DFT results

DFT (PBE) gives rutile titania (+3% biaxial strain in the (001) plane) a strain normal to the (001) plane of -1.610 %.
GW (G0W0@PBE) gives Ga3AlN4 in Amm2, #38 a theoretical smallest direct gap of 3.369 eV. As measured, Ga3AlN4 (alloy, P63mc) has a band gap of 3.95 eV (film, 106 nm, 300 K, spectroscopic ellipsometry).
DFT (r2SCAN) gives Co4HfZrV4 in Cmmm a density of states within about 0.2 eV of the Fermi level of 0.616 states/eV per atom.
PET-OMat-S (machine-learned potential) gives ZrMo3Fe3Sn6 in Cmm2, #35 (remark: without LO-TO splitting) a top optical phonon of 260 cm-1.